Computed values

When Ge2C (I-4m2) is calculated with optB86b-vdW, the atomic volume is 15.3 Å3/atom.
We ran LDA on Sr2Pd2Au2Si3Ge (C2) and found that its atomic volume is 18.7 Å3/atom.
We ran revTPSS on GeSi2 (Imma) (+1% uniaxial strain along [010]) and found that its atomic volume is 21.1 Å3/atom.
We ran r2SCAN+rVV10 on rhombohedral LaNiO3 and found that its atomic volume is 11.1 Å3/atom. When it is measured, the volume is 11.30 Å³/atom (diffraction).
When Sr2Sc3InO8 (Cm) ((100) in-plane biaxial strain of +0.75%) is calculated with SevenNet-0 (machine-learned potential), the atomic volume is 13.3 Å3/atom.
We ran MS0 on Ga4SnSb2Te (I-42m) (under an applied pressure of 4 GPa) and found that its atomic volume is 27.3 Å3/atom.
When Sr2YAgSe4 (P2/m) (at 4 GPa) is calculated with PBEsol, the atomic volume is 24.6 Å3/atom.
When AgInAt4 (I-4) (+1.6% biaxial strain in the (001) plane) is calculated with PBEsol, the atomic volume is 43.1 Å3/atom.
We ran r2SCAN on ScPd2Zn3 (P4mm) and found that its atomic volume is 15.4 Å3/atom.
When CuNi4AlP (P4/mmm) is calculated with SevenNet-0 (machine-learned potential), the atomic volume is 11.7 Å3/atom.
When Cu2ZnSnSe4 (I-42m) (-2% biaxial strain in the (110) plane) is calculated with r2SCAN+D3(BJ), the atomic volume is 22.2 Å3/atom. In experiments on unstrained Cu2ZnSnSe4 (I-42m), the volume is 22.93 Å³/atom (diffraction).
We ran HISS on Pb3ZnS4 (P4/mmm) and found that its atomic volume is 24.5 Å3/atom.